With WC, we obtain for ordered GeS0.25Se0.75 (P4/mmm) a computed band gap of 0.00 eV. Experimentally, GeS0.25Se0.75 (alloy, Pnma) has a band gap of 1.27 eV (nanostructure, diffuse reflectance).

Calculations on BaV2PbO6 (P4/mmm) with DFT-HSE06 yield a magnetic moment of 0.20 μB per atom.

Calculations on MgCrRh2 (P4/mmm) with DFT-HSE06 yield a formation energy of -0.38 eV per atom.

With DFT-PBEsol, we obtain for Mn3B4 (Immm) (-1.6% (100) biaxial strain) a longest distance from B to its first shell of neighbours of 1.737 Å and a strain normal to the (100) plane of 1.374 %.

With MACE-MPA-0 (machine-learned potential), we obtain for Al7N5As2 (R3m) (remark: without LO-TO splitting) a highest zone-center phonon of 790 cm⁻¹.

With DFT-PBEsol, we obtain for KBrI6 (C2/m) a volume of 46.0 Å³ per atom.

Calculations on Ni6AlSe2 (I4mm) with PET-OMat-S (machine-learned potential) yield a shear modulus (Hill average) of 53.59 GPa, a Young's modulus (Hill average) of 141.2 GPa, an elastic constant C11 of 186.9 GPa, an elastic constant C12 of 99.45 GPa, an elastic constant C13 of 99.53 GPa and an elastic constant C33 of 188.1 GPa.

With MGGAC, we obtain for C5H4N2O3Se2 (P-1) (at 1.5 GPa) a computed smallest direct gap of 2.761 eV.

With SCAN+rVV10, we obtain for InGa2S4 (Pm) a density of states within about 0.4 eV of the Fermi level of 0.155 states/eV per atom.

With DFT-HSE06, we obtain for ordered Ag4Al1.5Ga1.5 (Pm) (Pm-type order, 42% pairs of dissimilar atoms) (remark: doubtful: it includes the strain energy of another functional's geometry) a formation energy of -0.02 eV per atom.

Calculations on MgHgCd2Te4 (R3m) with PBE0 yield a computed band gap of 1.73 eV.

Calculations on Fe8PtNi (P3m1) with DFT-r2SCAN yield a density of states within about 0.2 eV of the Fermi level of 1.041 states/eV per atom, a spin polarisation near the Fermi level of -73.15 % and a largest spin moment on one atom of 2.960 μB.

With DFT-r2SCAN, we obtain for Ba2Sr4N3H3 (C2/m) (+1.5% (010) biaxial strain) (remark: doubtful) a hole mass (harmonic mean over directions) of 2.169 m_e.

Calculations on W2Re2S5Te3 (P3m1) (+2% biaxial strain in the (0001) plane) with WC yield a density of states within about 0.4 eV of the Fermi level of 0.419 states/eV per atom.

Calculations on VRe2 (Fd-3m) (using the VMn2 cell parameters) with DFT-PBEsol yield a density of states within about 0.2 eV of the Fermi level of 1.139 states/eV per atom, an elastic constant C11 of 978.2 GPa and an elastic constant C12 of 780.7 GPa.

With MS1, we obtain for ScB3N4 (Amm2) a hole mass (harmonic mean over directions) of 1.146 m_e.

With MS0, we obtain for BaTeP2O8 (C2/m) a hole mass (harmonic mean over directions) of 3.250 m_e.

With DFT-r2SCAN, we obtain for an isolated sheet of AlSe (biaxially strained in plane by -1%) an electron affinity of 3.75 eV.

With PET-MAD-S 1.6+D3(BJ) (machine-learned potential), we obtain for BaLaBS4 (C2/m) (remark: without LO-TO splitting) a highest zone-center phonon of 860 cm⁻¹.

Calculations on InSCl (R3m) with DFT (LDA) yield a volume of 26.0 Å³ per atom.

Calculations on AgAuO2 (Cmcm) (using the NaAuO2 cell parameters) with optB86b-vdW yield a density of states within about 0.2 eV of the Fermi level of 0.128 states/eV per atom.

With r²SCAN+rVV10, we obtain for Ta6FeSb2 (P-62m) a density of states within about 0.2 eV of the Fermi level of 0.550 states/eV per atom.

With r²SCAN+rVV10, we obtain for NbSiC2 (R3m) a lowest optical phonon at the zone centre (negative if imaginary) of -46.79 cm⁻¹.

With DFT-PBEsol, we obtain for KRhGeS4 (Imma) a volume of 20.8 Å³ per atom.